DFT results

compound & symmetry & case & functional & remark & room-temperature resistivity [μΩ-cm] & expt. \\
\hline
B2 CoAl & Pm$\bar{3}$m, No. 221 & at 10 GPa & PBEsol & - & 3.3 & CoAl (Pm-3m) at ambient pressure: resistivity 14 μΩ cm (295 K) \\
NbZrN$_{2}$ & P$\bar{6}$m2, No. 187 & - & PBEsol & - & 23.6 & - \\
CaZn$_{5}$ & P6/mmm, No. 191 & on the lattice of CaCu5 & PBEsol & - & 7.8 & - \\
VB2 & P6/mmm & on the lattice of TaB2 & r2SCAN & - & 27.8 & unstrained VB2 (AlB2 type, P6/mmm): resistivity 23 μΩ cm \\
NaCl-type ScAs & - & - & r2SCAN & - & 17.4 & resistivity 219 μΩ cm (powder, 300 K, four-lead) \\
rock-salt NbC & - & - & PBEsol & - & 17.9 & resistivity 51 μΩ cm (cubic) \\
RuTi & Pm$\bar{3}$m, No. 221 & on the lattice of RuAl & PBEsol & - & 4.1 & - \\
beta-Sn & - & - & r2SCAN & - & 10.9 & resistivity 11.5 μΩ cm (β (white tin), tetragonal, 293 K) \\
CsCl-type TaMo & - & - & PBEsol & - & 4.1 & - \\
TiCuAl$_{2}$ & P$\bar{6}$m2, No. 187 & - & r2SCAN & doubtful & 17.7 & - \\
NbAl & I4$_{1}$/amd, No. 141 & - & r2SCAN & - & 22.7 & - \\
Ru$_{2}$Ir & P$\bar{3}$m1, No. 164 & - & r2SCAN & - & 8.9 & - \\
LaRuSi & P4/nmm, No. 129 & - & PBEsol & - & 44.1 & - \\
NaCl-type YSe & - & - & r2SCAN & - & 44.1 & - \\
rock-salt HfN & Fm$\bar{3}$m, No. 225 & +1.6% uniaxial strain along [110], other dimensions held & PBEsol & - & 12.1 & unstrained HfN (Fm-3m): resistivity 33 μΩ cm (295 K, handbook value) \\
Ni3Si & Pm-3m & -0.8% uniaxial strain along [111] & PBEsol & doubtful & 36.0 & unstrained Ni3Si (Pm-3m): resistivity 90 μΩ cm (295 K, upper end of the range 80–90 quoted in a review's table) \\